{"formula": "thortveitite (Sc2Si2O7)", "sg": "C2/m", "case": "at 2.5 GPa", "xc": "rigid-ion Morse (force field)", "volume [Å³/atom]": 11.5, "experiment": "Sc2Si2O7 (C2/m) at ambient pressure: volume = 11.47 Å³/atom (diffraction)"}
{"formula": "Ga4P2AsSb", "sg": "P3m1", "xc": "r²SCAN", "computed band gap [eV]": 0.00}
{"formula": "ScHf3C2Te2", "sg": "P3m1", "xc": "MS2", "density of states within about 0.2 eV of the Fermi level [states/eV per atom]": 0.304}
{"formula": "Cr4VSe8", "sg": "P-3m1", "xc": "mBEEF", "remark": "doubtful: it includes the strain energy of another functional's geometry", "formation energy [eV/atom]": -0.65}